At the r2SCAN level, MgB (space group P6_3/mmc) shows a mass density of 2.214 g/cm^3, a mean distance to the closest neighbouring atom of 2.060 Å, an a of 4.345 Å, a lattice parameter c of 3.222 Å and an average distance from the Mg site to its 3 nearest neighbors of 2.509 Å.
According to rigid-ion Morse (force field), CaCoSi2O6 (space group C2/c) (uniaxially strained by +1% along [010]) has an atomic volume of 11.4 Å^3/atom. Experimentally, unstrained CaCoSi2O6 (C2/c) has a volume of 11.09 Å³/atom (diffraction).
At the rev-vdW-DF2 level, NaMgVO4 (space group Cmcm) (remark: doubtful: it includes the strain energy of another functional's geometry) shows a formation enthalpy of -2.62 eV atom⁻¹.
According to PBEsol, HfSnO4 (space group P2_1/c) has an atomic volume of 12.4 Å^3/atom.